When KFeO2 (Pna2_1) (transition: Néel) is calculated with r²SCAN+U fit to orders, mean field, the Néel temperature in the mean-field approximation from a fit to the energies of magnetic configurations is 1267 K. When K2NaSb (P6_3/mmc) is calculated with r²SCAN+rVV10, the ρ is 2.51 g/cm³, the ΔE vs. competing phases is -12 meV/atom and the cohesive energy is 2.02 eV/atom. When Pr2NiO3F2 (Cccm) is calculated with r²SCAN+U (remark: 4f moments left out), the max. atomic moment is 1.67 μB, the μ_0M_s is 0.00 T and the FM stabilisation energy against the most favourable competing order is -86 meV per magnetic atom. When CsCu3TiS4 (P-43m) is calculated with r²SCAN+rVV10, the volume is 24 Å³ per atom. We ran PBE0 on Rb3TlF6 (I4/mmm) and found that its calculated E_g (direct) is 6.64 eV, its ρ is 4.06 g/cm³ and its ΔE vs. competing phases is 86 meV/atom. When Bi2GeTe4 (R-3m) is calculated with PBEsol, the heat of formation is -0.2 eV/atom. In the lab, Bi2GeTe4 (R-3m) shows a formation enthalpy of -114 kJ/mol. We ran r²SCAN on Cs2HgNiCl6 (I4/mmm) and found that its magnetization M is 0.0 Bohr magnetons per atom. When Th2PuAl2 (P4/mbm) is calculated with PBE, the heat of formation is -0.1 eV/atom. We ran r²SCAN on HfMoGe (Pnma) (no spin) and found that its elastic shear modulus is 102 GPa and its tensile modulus is 259 GPa. We ran r²SCAN+rVV10 on Cs2BaNb4Se12 (Cm) and found that its volume is 30 Å³ per atom. When LiBeF3 (C2) is calculated with r²SCAN, the heat of formation is -3.3 eV/atom. When LiBeF3 (phase not stated) is measured, the formation enthalpy is -394.55 kcal/mol (298 K). We ran r²SCAN on Ca2InN (Cmcm) and found that its volume is 22 Å³ per atom. As measured, it has a volume of 22.16 Å³/atom (diffraction). When EuAuSi (I41md) is calculated with r²SCAN, the ρ is 9.16 g/cm³, the cohesive energy is 4.19 eV/atom and the D(E_F) is 0.767 per eV per atom. We ran r²SCAN+rVV10 on CsKGeI6 (I-4) and found that its magnetization M is 0.0 Bohr magnetons per atom. We ran r²SCAN on LiNi5CoO8 (P-1) (remark: the magnetic order is undecided) and found that its max. atomic moment is 2.76 μB, its μ_0M_s is 0.00 T, its absolute value of the spin polarization at E_F is 100 % and its FM stabilisation energy against the most favourable competing order is -113 meV per magnetic atom. We ran r²SCAN+rVV10 on TlAgMnTe2 (I-4m2) and found that its magnetization M is 0.0 Bohr magnetons per atom. We ran r²SCAN on Cs3NiO4 (P21/m) and found that its max. atomic moment is 2.10 μB, its μ_0M_s is 0.00 T and its FM stabilisation energy against the most favourable competing order is -5 meV per magnetic atom. We ran r²SCAN+rVV10 on LaNi4Sn2 (I4/mcm) and found that its volume is 17 Å³ per atom. When Mg2NiGa (Fm-3m) is calculated with r²SCAN, the magnetization M is 0.0 Bohr magnetons per atom. When HoFeBS (P4/nmm) (no spin) is calculated with PBE, the ρ is 7.39 g/cm³ and the D(E_F) is 0.42 per eV per atom. We ran r²SCAN+U on NaPt2CrO6 (P6_3/mcm) (remark: the magnetic order is undecided) and found that its max. atomic moment is 2.45 μB, its μ_0M_s is 0.25 T and its FM stabilisation energy against the most favourable competing order is 0.0 meV per magnetic atom. We ran r²SCAN on Mn3RhAl4 (Im-3m) and found that its ΔE vs. competing phases is 60 meV/atom and its D(E_F) is 0.45 per eV per atom. We ran r²SCAN+rVV10 on Mn3CrS4 (Pm) and found that its max. atomic moment is 4.10 μB, its μ_0M_s is 0.07 T, its absolute value of the spin polarization at E_F is 100 % and its FM stabilisation energy against the most favourable competing order is -154 meV per magnetic atom. We ran r²SCAN on Na2Ta5S12 (P31m) and found that its volume is 23 Å³ per atom.